Calculated properties

According to PBEsol, hexagonal SrIr3B2 in P6/mmm, #191 has a square-wire resistivity ρ (w = 8 nm, T = 300 K) of 34.6 μΩ cm.
According to PBEsol, CaMg2Ga2 in I4/mmm has an electrical resistivity due to phonon scattering at 300 K along the least resistive direction of 16.61 μΩ cm, a maximum-to-minimum directional resistivity ratio of 1.04 and a square-wire resistivity ρ (w = 8 nm, T = 300 K) of 30.2 μΩ cm.
At the r2SCAN level, Ti2ReGa in Fm-3m shows a room-temperature resistivity of 39 μΩ cm.
According to PBEsol, orthorhombic Li9B3Sb2 in Immm, #71 has a net magnetic moment μ of 0.0 Bohr magnetons per atom.
At the evGW0 from r2SCAN level, trigonal NaLiCdO2 in P3m1, #156 shows an Eg^dir (evGW₀) of 3.12 eV.
According to HSE06, orthorhombic antimony telluride iodide in Pnma, #62 has a computed direct band gap of 1.58 eV.
According to HSE06, trigonal Li5Zn2P3 in P3m1, #156 has a computed energy band gap of 1.9 eV.
According to r2SCAN, rhombohedral cadmium carbodiimide in R3m, #160 has an electron density-of-states effective mass of 0.61 m_e, a m*e along the lightest axis of 0.54 m_e, a heaviest principal electron mass of 0.82 m_e, a CB to CB+1 separation ΔE at the CBM k-point of 4.88 eV, a DOS effective mass md* for holes of 2.71 m_e and a smallest principal effective mass of holes of 1.37 m_e.
According to r2SCAN+rVV10, tetragonal Sr2CaMgSn2 in P4_2/nmc, #137 has an electron density-of-states effective mass of 1.06 m_e, a m*e along the lightest axis of 0.38 m_e, a heaviest principal electron mass of 0.40 m_e, a CB to CB+1 separation ΔE at the CBM k-point of 0.25 eV, a DOS effective mass md* for holes of 1.61 m_e and a smallest principal effective mass of holes of 0.28 m_e.
According to r2SCAN with independent particles and HSE06's gap, at long wavelengths, orthorhombic NaMgAl(CN2)F4 in Pnma, #62 (gap: HSE06, wavelength: 546, thickness: 500) has an independent-particle refractive index in the long-wavelength limit of 1.56 and a static birefringence Δn (IPA) of 0.339.
At the r2SCAN level, hexagonal LaAuSb in P-6m2, #187 shows a net magnetic moment μ of 0.0 Bohr magnetons per atom.
Measurements on ThSn3 (Pm-3m) find a volume of 26.31 Å³/atom (diffraction). At the r2SCAN, at 300 K with vibrations level, AuCu3-type ThSn3 shows an equilibrium volume at 300 K (r2SCAN + phonons) of 27.12 Å³ per atom.
At the HSE06 level, RbAgCrO4 in Cmcm shows a computed direct band gap of 2.80 eV.
At the r2SCAN+rVV10 level, monoclinic Y6B7F6 in C2/m, #12 shows a formation energy from the elements of -2.2 eV per atom.
According to r2SCAN+rVV10, orthorhombic antimony sulfochloride in Pnma, #62 has a formation energy from the elements of -0.7 eV per atom.
At the AMSET (r2SCAN's bands fitted to HSE06's, with spin-orbit coupling) level, tetragonal indium antimonate in I4_1md, #109 (temperature: 300, bands: hse06, carriers: holes, doping: 19) shows a polar optical phonon (POP) fraction of intrinsic hole scattering at 300 K of 98 %, a hole POP scattering rate at 300 K (undoped crystal) of 81.0 per ps, an electrical conductivity σ computed with AMSET for 10¹⁹ cm⁻³ hole doping at 300 K of 18 S/cm and a S (AMSET, p = 10¹⁹ cm⁻³, T = 300 K) of 335 uV/K.